crystal  symmetry  case  measured  functional  remark  result
InGaAlAs3  #156  -  -  PBE  -  lattice constant a 4.163 Å; lattice constant c 10.22 Å; density 4.722 g/cm³; mean distance to the nearest neighbour 2.515 Å; shortest distance between two atoms 2.469 Å
GeSi2N4(010) slab  #11  slab thickness = 7.4 Å  -  PBE0@PBE  -  electron affinity 3.99 eV
ordered InSe0.5S0.5  #186  atomically thin sheet, 2 ML  -  optB88-vdW  -  calculated smallest direct gap 1.185 eV
SrCaZn4P4  P-1  In substituting for Zn (site 2 of 2), 1 in 12  -  r2SCAN+D4  -  calculated widest gap near the Fermi level 0.961 eV; calculated gap between filled and empty levels 0.000 eV
ordered Hg0.5Zn0.5S0.5Se0.5(11-20) slab  #160  slab thickness = 16.3 Å  -  PBEsol  -  electron affinity 4.84 eV
Ag2CeYSe4  #12  -  -  PBE0  -  calculated band gap 3.00 eV
Fe5Ni2(100) slab  #12  slab thickness = 8.2 Å  -  PBE  -  net magnetic moment 2.07 μB/atom
Cd3Se2S  Imm2  (100) surface, 6.5 Å film  -  PBE  -  ionization energy 5.72 eV
V2CrFe(110) slab  #123  slab thickness = 8.1 Å  -  PBE  doubtful  density of states within about 0.2 eV of the Fermi level 1.159 states/eV per atom
PtNiSi  I-4m2  (100) surface, 3.9 Å film  -  PBE  -  work function 5.11 eV
ordered Al0.5Ga0.5N(11-20) slab  #156  slab thickness = 6.3 Å  -  HSE06@PBE  -  ionization energy 6.73 eV
ZrTiGe2Si2  P2  Hf substituting for Ti (10-fold site), 25% Hf  -  PBE  -  lattice constant a 5.099 Å; lattice constant b 8.732 Å; lattice constant c 5.153 Å; mean distance from the doped site to its 10 nearest neighbours 2.851 Å; change in volume per atom 1.501 %
ordered SnPtS3.5Se0.5  #8  atomically thin sheet, 1-layer slab  -  LDA  doubtful  ionization energy 6.49 eV
PtHgIn  #156  -  -  r2SCAN  -  density of states within about 0.4 eV of the Fermi level 0.353 states/eV per atom
LiF  -  V_Li^0, 54-site supercell  -  PBE  -  mean outward shift of the defect site's first shell of neighbours 0.106 Å; largest shift of a host atom 0.107 Å
Sc3Al2N5  C2/m  (110) surface, 11.6 Å film  -  PBEsol  -  ionization energy 4.64 eV
Heusler FeCo2Ge  Fm-3m  neutral Fe vacancy, 32-atom cell  -  PBEsol  doubtful  density of states within about 0.4 eV of the Fermi level 0.624 states/eV per atom; spin polarisation near the Fermi level -27.43 %; net spin moment of the cell 38.69 μB
ordered Hf0.25Ti0.75Si  #6  Si_i^0, vs. pure elements, 32 atoms/cell  -  PBE  doubtful: it includes the strain energy of another functional's geometry  formation energy 4.19 eV
ordered GaP0.5As0.5  #5  Se_P (site 3 of 3), 1 in every 9 substituted  -  PBEsol  doubtful: it includes the strain energy of another functional's geometry  substitution energy 0.47 eV
ordered Hf0.5Ti0.5NCl  #11  atomically thin sheet, 2 ML  -  GLLB-SC  -  calculated smallest direct gap 2.296 eV
Ag(110) slab  -  slab thickness = 4.4 Å  bulk Ag (Fm-3m): band gap 0 eV (a metal, no gap)  PBE  -  calculated band gap 0.00 eV
BiSbSTe2  #12  -  -  PET-OMAD-S+D3(BJ) (machine-learned potential)  -  bulk modulus 43 GPa
ZrO2  #62  N_O (3-fold site), doped with 6.25% nitrogen  undoped ZrO2 (phase not stated): band gap 6.0 eV (298 K)  PBEsol  -  calculated widest gap near the Fermi level 2.851 eV; calculated gap between filled and empty levels 0.681 eV
Hf2Nb3CN4  #8  -  -  PBEsol  -  lattice constant a 10.45 Å; lattice constant b 3.137 Å; lattice constant c 7.678 Å; density 10.63 g/cm³; mean distance to the nearest neighbour 2.179 Å; β of the conventional cell 119.1 °
Cd2AsPSe6  -  Se_Cd^0 (site 2 of 2) in a sheet, 30-site supercell  -  HSE06@PBE  doubtful  ionization energy 6.11 eV
L21 Ni2MnIn(110) slab  -  slab thickness = 8.6 Å  -  LDA  -  density of states within about 0.2 eV of the Fermi level 0.699 states/eV per atom; spin polarisation near the Fermi level -14.11 %; largest spin moment on one atom 3.766 μB
IrCo2Ni  Pmmm  (110) surface, 8.4 Å film  -  r2SCAN  not the ground state; doubtful: it includes the strain energy of another functional's geometry  surface energy 2.10 J/m2
ZnTiAs2S8  #5  -  -  LDA  doubtful: the gap is so narrow that the bands may be inverted  hole mass (harmonic mean over directions) 1.168 m_e
ordered Ta0.5Nb0.5Co2  #164  Zr_Ta, doped with 25% zirconium  -  revPBE  -  density of states within about 0.4 eV of the Fermi level 1.448 states/eV per atom; spin polarisation near the Fermi level -11.30 %; net spin moment of the cell 8.64 μB; largest spin moment on one atom 0.935 μB
ZrTaS2Se2  #6  atomically thin sheet, 1-layer slab  -  r2SCAN+D3(BJ)  doubtful  density of states within about 0.2 eV of the Fermi level 0.402 states/eV per atom
AuCuSb(010) slab  #25  slab thickness = 6.3 Å  -  PBEsol  -  mean distance to the nearest neighbour 2.629 Å; distance between the film's outermost nuclei 4.593 Å; shortest distance between two atoms 2.495 Å
ordered In0.8Ga0.2P0.4As0.6  #44  -  -  r2SCAN  doubtful: it includes the strain energy of another functional's geometry  formation energy -0.38 eV/atom